1. ZnSnS2Cl2 (space group #164), (0001) face: r²SCAN+rVV10 semilocal IP 6.98 eV, electron affinity E_ea calculated with a semilocal XC functional 5.05 eV
2. CoIr (space group #164), (0001) face: r²SCAN surface energy σ 1.74 J m-2
3. BaNb2WO6 (space group P-62m): r²SCAN density 6.79 g/cm^3, energy above the convex hull of competing phases 89 meV atom⁻¹, cohesion energy 6.70 eV/atom
4. Ta3AlN (space group #63), (023) face: r²SCAN workfunction 4.12 eV
5. Mg9Ni4Cu5Sb9 (space group #119): r²SCAN+rVV10 V/N 18.8 Å³ per atom
6. Ni3Al2Ge (space group #123): r²SCAN formation energy -0.45 eV/atom
7. Na2La2Th5 (space group #164): r²SCAN+rVV10 (remark: the magnetic order is undecided) net magnetization 0.03 μB/atom
8. RhAgHgSn (space group #216): r²SCAN+rVV10 V/N 17.9 Å³ per atom
9. NaBiNiWO6 (space group #7): r²SCANh calculated direct band gap 3.56 eV, density 7.98 g/cm^3, energy above the convex hull of competing phases 66 meV atom⁻¹
10. CsNdSe2 (space group #166): r²SCAN electronic contribution to the dielectric constant from r2SCAN 5.13
11. Pb2O3 (space group #148), (0001) face, slab: large: the study of adsorption in HSE06 (starting from r²SCAN's structures) adsorption energy E_ads of OH calculated with the HSE06 hybrid functional 2.30 eV
12. Na2LiTl3Cu2In2S10 (space group #5): r²SCAN formation energy -0.69 eV/atom
13. La4FeIr5 (space group #55): r²SCAN bulk elastic modulus 119 GPa
14. LaPd6Sn (space group #123): r²SCAN net magnetization 0.00 μB/atom
15. Ca8LaPt6 (space group #148): r²SCAN+rVV10 equilibrium crystal shape (ECS) elongation 1, flatness of the crystal's equilibrium form 1.24, percentage of total facet area from the dominant form in the equilibrium morphology 29 %, area-averaged γ of the equilibrium crystal shape (ECS) 0.87 J m-2, E_f of a 5 nm nanoparticle -0.685 eV/atom, sphericity of the Wulff shape 0.92
16. Tm2Ni12As7 (space group P-6): r²SCAN (remark: 4f moments left out) net magnetization 0.00 μB/atom
17. A15 Mo3Os (space group #223): r²SCAN V/N 15.3 Å³ per atom [experimental value: volume 15.33 Å³/atom (diffraction)]
18. NaCd2GaTe4 (space group #31): the study of doping limits (r²SCAN, against HSE06's band edges) E_pin(p-type) − E_VBM 0.71 eV, n-type pinning energy below the CBM 0.38 eV
19. RaBa3SrO(O2)4 (space group #107), (001) face: r²SCAN semilocal IP 4.48 eV, electron affinity E_ea calculated with a semilocal XC functional 2.09 eV
20. IrPd2Al2Pb (space group #139): r²SCAN density 10.50 g/cm^3, cohesion energy 4.95 eV/atom, DOS at the Fermi level 0.245 per eV per atom
21. Tl2Ag7Zn16Al7Te32 (space group #35), nonmagnetic calculation: HSEsol V/N 29.5 Å³ per atom
22. Ti3Pd2AuBN2 (space group #164), (11-20) face: learned potential, on a structure that it relaxed and DFT didn't MLIP adsorption energy of F (MLIP-relaxed structure, no DFT relaxation) -2.50 eV
23. LaTi3TaN5 (space group #59): r²SCAN net magnetization 0.00 μB/atom
24. Ag3VTe4 (space group #215): r²SCAN+rVV10 V/N 31.6 Å³ per atom
25. TaNb (space group P42/mmc), (001) surface: r²SCAN workfunction 3.81 eV
26. NaSc3Ga4Hf2N10 (space group #156): r²SCAN V/N 11.8 Å³ per atom
27. Hf3TaC3N (space group #221): r²SCAN bulk elastic modulus 280 GPa
28. Mg5Al3 (space group #193): r²SCAN density 2.04 g/cm^3, cohesion energy 2.35 eV/atom, DOS at the Fermi level 0.465 per eV per atom
29. Be3TaN3 (space group #187): r²SCAN formation energy -1.21 eV/atom
30. La2Pd6Be (space group #225): r²SCAN net magnetization 0.00 μB/atom
31. CsLi3MgTe3 (space group Cmme): r²SCAN+rVV10 density 3.94 g/cm^3, energy above the convex hull of competing phases 31 meV atom⁻¹, cohesion energy 3.08 eV/atom
32. Ti2GeSeS4 (space group P21/m), (100) surface: r²SCAN surface energy σ 0.05 J m-2